We ran PET-OMat-S (machine-learned potential) on NbTi2TaSi4 in Pmmm (at 16 GPa) and found that its cell volume per atom is 14 Å³/atom.
When Co6WTa in P-6m2 is calculated with PET-OMat-S (machine-learned potential), the cell volume per atom is 12 Å³/atom.
We ran r2SCAN+SOC on SnWO5 in Pmc21 (+2% uniaxial strain along [001]) and found that its cell volume per atom is 16 Å³/atom.
We ran DFT-PBEsol on LiBiH6 in R-3 and found that its cell volume per atom is 10 Å³/atom.
When V4CP2 in P-62m (-4.5% uniaxial strain along [11-20]) is calculated with PET-OMAD-S (machine-learned potential), the cell volume per atom is 11 Å³/atom.
We ran DFT-PBEsol on ZnSn5O6 in Cm and found that its cell volume per atom is 18 Å³/atom.
When Cd6S3Se2Te in Cm (+1% uniaxial strain along [100]) is calculated with PET-OMat-S (machine-learned potential), the cell volume per atom is 29 Å³/atom.
When TaKO3 (Pm-3m) is measured, the volume is 12.69 Å³/atom (298 K, diffraction). We ran PET-OMat-S (machine-learned potential) on TaKO3 in Pm-3m and found that its cell volume per atom is 13 Å³/atom.
We ran DFT-r2SCAN on NaKH2S2 in Pm (-1% equibiaxial strain in (001)) and found that its cell volume per atom is 20 Å³/atom.
We ran MACE-MPA-0 (machine-learned potential) on Zn3PbS4 in R3m and found that its cell volume per atom is 23 Å³/atom.
We ran PET-OMat-S (machine-learned potential) on Al3NiRu in I4mm (7.5 GPa) and found that its cell volume per atom is 13 Å³/atom.
When Ag2Fe5Na6O10 in P1 is calculated with PBE+U, the cell volume per atom is 14 Å³/atom.
We ran DFT-PBEsol on TaVSe5 in I4mm (at 8 GPa) and found that its cell volume per atom is 22 Å³/atom.
When Ru3NbO8 in Cmmm (-1.5% axial strain in the [100] direction) is calculated with revPBE, the cell volume per atom is 11 Å³/atom.
When RuNiSi4 in R-3m is calculated with MACE-MPA-0 (machine-learned potential), the cell volume per atom is 14 Å³/atom.
When Pt6GeSi2 in P-6 (-1.5% equibiaxial strain in (0001)) is calculated with PET-OMat-S (machine-learned potential), the cell volume per atom is 15 Å³/atom.